1. 3R-silver indium oxide, [11̄00] axis strained uniaxially by +1.2%: r2SCAN (remark: without LO-TO splitting) ω_max(Γ) 609 cm^-1 [expt.: unstrained AgInO2 (3-layer polytype, R-3m): highest zone-centre phonon = 614 cm⁻¹ (powder, Raman)]
2. Al₃NPAs (#44), at a pressure of 7.5 GPa: r2SCAN (remark: without LO-TO splitting) ω_max(Γ) 561 cm^-1
3. Al₆N₅P (#157), (0001) plane strained biaxially by +1.2%: r2SCAN (remark: without LO-TO splitting) ω_max(Γ) 715 cm^-1
4. Cd2Zn3Te5 (I-4m2): HSE06 (remark: without LO-TO splitting) ω_max(Γ) 191 cm^-1
5. L12 titanium trialuminide (#221), ε = +1% along [110], all other strain components zero: r2SCAN (remark: without LO-TO splitting) ω_max(Γ) 356 cm^-1
6. Ti₂FeIr₂PdAl₂ (#115), (001) plane strained biaxially by +2%: PBEsol (remark: without LO-TO splitting) ω_max(Γ) 355 cm^-1
7. gadolinium arsenate (GdAsO₄) (#141): HSE06 (remark: without LO-TO splitting) ω_max(Γ) 894 cm^-1 [expt.: highest zone-centre phonon = 887 cm⁻¹ (polarised Raman)]
8. MgScPdNi (#216): HISS (remark: without LO-TO splitting) ω_max(Γ) 286 cm^-1
9. germanium diarsenide (GeAs₂) (#205): r2SCAN (remark: without LO-TO splitting) ω_max(Γ) 258 cm^-1
10. MgZnSeTe (I212121), at 8 GPa: PET-OMAD-S (machine-learned potential) (remark: without LO-TO splitting) ω_max(Γ) 339 cm^-1
11. TaNb₂HfC₄ (#156): PBEsol (remark: without LO-TO splitting) ω_max(Γ) 649 cm^-1
12. Ta2VSi6 (C222): PET-OMat-S (machine-learned potential) (remark: without LO-TO splitting) ω_max(Γ) 420 cm^-1
13. WMoRu₄Ag₂ (#38): PBEsol (remark: without LO-TO splitting) ω_max(Γ) 240 cm^-1
14. lead metaniobate (PbNb₂O₆) (#12), (001) plane strained biaxially by +1.5%: r2SCAN (remark: without LO-TO splitting) ω_max(Γ) 833 cm^-1
15. YNi2Si2 (I4/mmm), -2% biaxial strain in the (110) plane: HSE06 (remark: without LO-TO splitting) ω_max(Γ) 417 cm^-1
16. rock-salt scandium nitride, [111] axis strained uniaxially by +3%: PBEsol (remark: without LO-TO splitting) ω_max(Γ) 293 cm^-1 [expt.: ScN (Fm-3m): highest zone-centre phonon = 340.7 cm⁻¹ (film, spectroscopic ellipsometry)]